Simulation summary

Q: What does hybrid DFT (HSE06) give for Cd4MgZnSe4Te2 in Pmm2 (at 3 GPa)?
A: The volume is 28.0 Å³ per atom.

Q: What does PET-OMat-S (machine-learned potential) give for ScGe<sub>3</sub> in P6<sub>3</sub>/mmc?
A: The volume is 18.8 Å³ per atom.

Q: What does hybrid DFT (HSE06) give for enargite (Cu<sub>3</sub>AsS<sub>4</sub>)?
A: The calculated band gap E<sub>g</sub> is 0.84 eV.
When it is measured, the band gap is 1.24 eV.

Q: What does DD-RSH-CAM give for lithium aluminum diselenide in I-42d (-2.4% uniaxial strain along [100])?
A: The calculated band gap E<sub>g</sub> is 4.60 eV.
Measurements on unstrained LiAlSe2 (Pna21) find a band gap of 3.6 eV (powder, optical band gap).